First-principles data

According to DFT-PBE, BiNb₂SbS₄ [P3̄m1] (ε_biax = +1% in the (0001) plane) has an average volume per atom of 22.0 Å³/atom.
According to DFT-PBEsol, Ti2TaMoAl12 [P4/mmm] has an average volume per atom of 15.3 Å³/atom.
At the LAK level, ordered Mg₀.₅Zn₀.₅Te [R3m] shows an average volume per atom of 32.4 Å³/atom.
At the SevenNet-0 (machine-learned potential) level, ordered AlIn₀.₅Ga₀.₅O₃ [R3] (ε_biax = -2% in the (0001) plane) shows an average volume per atom of 9.7 Å³/atom.
According to DFT-PBEsol, Sr2LaIn [Fm-3m] has an average volume per atom of 35.9 Å³/atom.
According to PBE+D3(BJ), TiSnS₂Se₂ [P3m1] has an average volume per atom of 21.8 Å³/atom.
At the SCAN level, CoAg [P6̄m2] shows an average volume per atom of 14.2 Å³/atom.
At the PET-OMat-S (machine-learned potential) level, ordered CoGe₀.₂₅Si₀.₇₅ [R3] shows an average volume per atom of 11.3 Å³/atom.
At the DFT-PBE level, NaLaZr₂O₆ [P4/mmm] shows an average volume per atom of 14.2 Å³/atom.
According to DFT-PBEsol, BaSrPdO₃ [Imm2] (at 3 GPa) has an average volume per atom of 15.6 Å³/atom.
According to DFT-PBE, Fe₅Ir₇B₃ [Pmma] has an average volume per atom of 12.3 Å³/atom.
At the PET-OMat-S (machine-learned potential) level, TiNbRu4Al2 [R-3m] (-1% biaxial strain in the (0001) plane) shows an average volume per atom of 14.3 Å³/atom.
At the WC level, Ba4TiSnO8 [C2/m] shows an average volume per atom of 15.7 Å³/atom.
At the PET-OMat-S (machine-learned potential) level, InAl₂P₃ [P3m1] shows an average volume per atom of 22.6 Å³/atom.
According to rev-vdW-DF2, ordered W₀.₅Mo₀.₅S₂ [P6̄m2] has an average volume per atom of 18.0 Å³/atom.
According to PET-MAD-S 1.6 (machine-learned potential), Cs2CuGaI6 [Fm-3m] has an average volume per atom of 37.2 Å³/atom.
According to PET-OMAD-S (machine-learned potential), ordered ScIn₀.₅Ga₀.₅O₃ [R3] has an average volume per atom of 11.4 Å³/atom.
According to MACE-MPA-0 (machine-learned potential), ordered InAl₀.₅Ga₀.₅O₃ [R3] has an average volume per atom of 11.2 Å³/atom.
At the DFT-PBE level, KLiPbN₂ [P4̄m2] shows an average volume per atom of 19.3 Å³/atom.
According to WC, K₂Sn₂H₅Br [P4/mmm] (at 1 GPa) has an average volume per atom of 19.5 Å³/atom.
According to DFT-PBE, VNbO₄ [Cmmm] (ε_biax = +2% in the (100) plane) has an average volume per atom of 11.5 Å³/atom.
At the DFT-r2SCAN level, GaAl6P7 [Cm] shows an average volume per atom of 20.5 Å³/atom.
At the DFT-PBEsol level, ordered Hf₀.₅Zr₀.₅O₂ [I4₁/a] shows an average volume per atom of 10.9 Å³/atom.
According to TPSS, NiCu₂Al [R3̄m] (+2.25% uniaxial deformation along [0001]) has an average volume per atom of 12.2 Å³/atom.
At the DFT (LDA) level, AlSc2N3 [P-3m1] shows an average volume per atom of 10.0 Å³/atom.
According to SevenNet-0+D3(BJ) (machine-learned potential), ordered Zr₀.₂₅Ti₀.₇₅O₂ [Cm] has an average volume per atom of 12.4 Å³/atom.
At the SevenNet-0+D3(BJ) (machine-learned potential) level, Mo4Se7Te [Pm] (+1.5% biaxial strain in the (001) plane) shows an average volume per atom of 21.1 Å³/atom.
At the SevenNet-l3i5 (machine-learned potential) level, thorium dioxide [Pnma] shows an average volume per atom of 14.0 Å³/atom. Measurements on ThO2 (Fm-3m) find a volume of 14.63 Å³/atom (diffraction).
At the PET-OMAD-S (machine-learned potential) level, Sr₂NbTiO₆ [P4/mmm] (ε_biax = +3% in the (100) plane) shows an average volume per atom of 13.0 Å³/atom.
According to SevenNet-0 (machine-learned potential), Li₂CuAs [Fm3̄m] has an average volume per atom of 13.8 Å³/atom.
At the DFT-PBE level, CrMnO4 [Cmmm] shows an average volume per atom of 9.5 Å³/atom. Experimentally, CrMnO4 (Cmcm) has a volume of 12.84 Å³/atom (298 K, diffraction).
According to CHGNet 0.3.0 (machine-learned potential), MnFePd₆ [Fm3̄m] (ε_biax = +3% in the (001) plane) has an average volume per atom of 15.0 Å³/atom.